Simulation summary

At the r2SCAN meta-GGA level, the (100) surface of RbNbAsO5Cl [P4/nmm] (10.0 Å film) shows an EA of 4.17 eV.
At the r2SCAN meta-GGA level, Mn₄VFeAl₂ [P4/mmm, tetragonal] (remark: doubtful) shows a net magnetization of 1.48 Bohr magnetons per atom.
According to r2SCAN meta-GGA, Te substituting for Sn in Sr3Sn2O7 [Cmcm] (1 in 4) has a calculated widest gap in the density of states around EF of 1.632 eV and a calculated electronic gap between occupied and empty levels of 1.632 eV.
At the WC level, Zn₂Hg₃SeTe₄ [C2, monoclinic] (remark: doubtful: it includes the strain energy of another functional's geometry) shows an E_form of -0.27 eV atom⁻¹.
At the DFT-LDA level, a neutral antimony-site vacancy (site 5 of 6) in a sheet of Sb₆S₄Se₂Te₃ (calculated in a cell of 30 atoms) shows a calculated widest gap in the density of states around EF of 0.371 eV and a calculated electronic gap between occupied and empty levels of 0.000 eV.
According to PET-OMat-S (machine-learned potential), silicon on the arsenic site (site 2 of 2) in Al₅As₄Sb [Cm, monoclinic] (substitution level 1/12) has a ΔE_sub of 1.63 eV.
At the DFT (PBEsol) level, Mn₄GeS₈ [F-43m, cubic] shows a V/N of 15.4 Å^3/atom.
At the r2SCAN meta-GGA level, HfAsP [P4/nmm, tetragonal] shows a cell length a of 3.621 angstrom and a length of lattice vector c of 7.987 angstrom.
At the DFT-LDA level, Sb substituting for Se (site 1 of 4) in In3GaSe4 [P-6m2] (1 in 24) (remark: doubtful: it includes the strain energy of another functional's geometry) shows a ΔE_sub of 1.40 eV.
According to PBEsol+D3, ZnCd₄Se₅ [I-4, tetragonal] (remark: doubtful: it includes the strain energy of another functional's geometry) has an E_form of -0.54 eV atom⁻¹.
At the HSE06 hybrid DFT level, CdZn₃O₄ [Pm, monoclinic] shows a calculated widest gap in the density of states around EF of 1.878 eV and a calculated electronic gap between occupied and empty levels of 1.878 eV. As measured, CdZn3O4 (alloy, P63mc) has a band gap of 2.46 eV (film, near-band-edge luminescence).
According to rMS-RPBEl, a neutral molybdenum-site vacancy (site 3 of 3) in NbMo₃S₂Se₆ [P3m1, trigonal] (36 atoms per supercell, pure elements as reference) (remark: doubtful: it includes the strain energy of another functional's geometry) has a formation enthalpy of 5.56 eV.
According to r2SCAN meta-GGA, Mn₂V₂Cr₃Ru [Pmmm, orthorhombic] (remark: doubtful) has a Poisson's ratio from the Hill-averaged bulk and shear moduli of 0.260, a longitudinal wave velocity of the polycrystalline aggregate of 5.919 km s⁻¹, a polycrystalline shear wave velocity of 3.373 km s⁻¹ and a Debye temperature from elastic constants of 471.2 K.
At the HSE06 hybrid DFT level, HgAlGaTe₂Se₂ [P1, triclinic] shows an E_form of -0.58 eV atom⁻¹.
According to r2SCAN meta-GGA, Ga₂ScIn₃N₆ [P1, triclinic] (remark: doubtful) has a harmonic average of the effective mass of holes over crystal directions of 0.433 m_e.
According to r2SCAN+SOC, the LaYPt₂ (110) surface [Amm2, orthorhombic] (film thickness 10.2 Å) has a DOS within ~0.2 eV of EF of 0.763 states/eV per atom.